Calculated properties

[CHGNet 0.3.0 (machine-learned potential)] Sc3In2N5 [R-3m], +1.6% biaxial strain in the (0001) plane: mean atomic volume = 12 Å³ per atom
[vdW-DF-cx] NiCo2Fe3 [P-3m1, trigonal]: net spin moment = 2.1 μ_B/atom
[SevenNet-0 (machine-learned potential)] Hg2PI [P3m1, trigonal]: mean atomic volume = 30 Å³ per atom
[RPBE] MgBaPCl [P4/nmm, tetragonal]: theoretical E_gap = 0.0 eV
[PET-OMat-S (machine-learned potential)] MoWNbC3 [P-6m2, hexagonal], P-6m2 order with 0% unlike pairs: mean atomic volume = 11 Å³ per atom
[DFT-HSE06] SiC (silicon carbide) [P3m1, trigonal]: theoretical E_gap = 2.7 eV [experiment: SiC (4H, P63mc): band gap 3.26 eV (300 K)]
[DFT-PBE] Co5CuO8 [F-43m, cubic] (remark: doubtful: it includes the strain energy of another functional's geometry): enthalpy of formation = -1.0 eV atom⁻¹
[MACE-MPA-0 (machine-learned potential)] W5Ge4Si6 [Cm, monoclinic], +2% biaxial strain in the (001) plane: mean atomic volume = 15 Å³ per atom
[PET-MAD-S 1.6 (machine-learned potential)] HfZrTi2O8 [C222], -1.5% uniaxial strain along [010]: mean atomic volume = 13 Å³ per atom
[revPBE] SnSrS3 [Amm2, orthorhombic], at 4.5 GPa: DOS within ~0.2 eV of E_F = 0.220 states/eV per atom
[PET-MAD-S 1.6+D3(BJ) (machine-learned potential)] InGa3Se3S [P3m1]: bulk modulus B = 34 GPa
[DFT-PBEsol] In3GaAsSb3 [Pmm2] (remark: without LO-TO splitting): top zone-centre optical mode = 208 cm-1
[DFT-PBE] CoMn3Pr2Ge4 [P-4m2, tetragonal] (remark: 4f levels left out): theoretical lowest unoccupied minus highest occupied band energy on the Brillouin-zone sampling grid (can exceed the band gap, 0 if smaller than 0.1 eV) = 0.00 eV
[rVV10] SnPbO2 [Cm]: theoretical E_gap = 1.4 eV
[r²SCAN+rVV10] Zn5SSe3Te [Imm2, orthorhombic] (remark: doubtful): harmonic average of the effective mass of holes over crystal directions = 0.313 m_e
[DFT-PBE] MgSrS2 [R-3m, rhombohedral]: theoretical direct band gap = 3.011 eV
[vdW-DF-cx] Cs3Cl2Br [Immm, orthorhombic] (remark: doubtful): harmonic average of the effective mass of holes over crystal directions = 1.661 m_e
[B3LYP] tetragonal zirconia, +1.5% biaxial strain in the (110) plane: theoretical direct band gap = 5.982 eV [experiment: ZrO2 (tetragonal, P42/nmc): smallest direct gap 5.87 eV (film, nanostructure, 5 nm layers in Al2O3 nanolaminate, Al2O3 absorption subtracted, optical transmission and reflection)]
[DFT-r2SCAN] Ti5NbC2N2 [C2, monoclinic], +2% biaxial strain in the (001) plane, other dimensions held: theoretical E_gap = 0.0 eV
[PET-OMAD-S (machine-learned potential)] rock-salt zirconium nitride [Fm-3m, cubic]: polycrystalline longitudinal elastic wave velocity v_l = 7.514 km s⁻¹, shear sound speed (polycrystalline) = 4.257 km s⁻¹, Debye temperature (elastic) = 619.4 K [experiment: Debye temperature 515 K (B1, calorimetric, computed per mole of metal atoms only, low-temperature specific heat)]
[DFT-r2SCAN] TiNbAlC [P-3m1], -4.5% uniaxial strain along [0001]: avg. transverse strain ε_T = 1.208 %
[DFT-PBEsol] BeCdSSe [Pmm2, orthorhombic]: enthalpy of formation = -0.7 eV atom⁻¹
[rigid-ion Morse (force field)] CoMgO2 [Pmmm, orthorhombic], +1% biaxial strain in the (100) plane: strain energy E_s = 1.941 meV per atom, mean in-plane stress σ_∥ (positive = tensile) = 3.219 GPa
[DFT-PBEsol] CaSi2 (calcium disilicide) [P4132, cubic] (remark: without LO-TO splitting): top zone-centre optical mode = 460 cm-1 [experiment: CaSi2 (layered Zintl phase, R-3m): highest zone-centre phonon 415 cm⁻¹ (powder, Raman spectroscopy)]
[PBE+U] NiCsBF6 [Imma, orthorhombic]: largest on-site spin moment = 1.840 μ_B
[DFT-PBE] FeZrH2 [Cmmm, orthorhombic]: net spin moment = 0.1 μ_B/atom
[DFT-PBE] NiAgBaP2 [I-4m2, tetragonal]: DOS within ~0.2 eV of E_F = 0.632 states/eV per atom
[MACE-MPA-0 (machine-learned potential)] La2TiMnS6 [Fm-3m]: mean atomic volume = 21 Å³ per atom
[DFT-PBE] Al4Ru15Mn [P4/mmm, tetragonal]: mean atomic volume = 14 Å³ per atom
[r²SCAN+D3(BJ)] Li3RbO2 [P-3m1, trigonal]: electron band mass = 0.53 m_e
[DFT (LDA)] BiSrS2F [P4/nmm, tetragonal] (remark: doubtful: it includes the strain energy of another functional's geometry): enthalpy of formation = -2.0 eV atom⁻¹
[DFT (LDA)] AlCuAg2 [C2/c, monoclinic] (remark: doubtful: it includes the strain energy of another functional's geometry): energy difference ΔE with respect to the Cm arrangement having 100% dissimilar-atom pairs = 3.295 meV per atom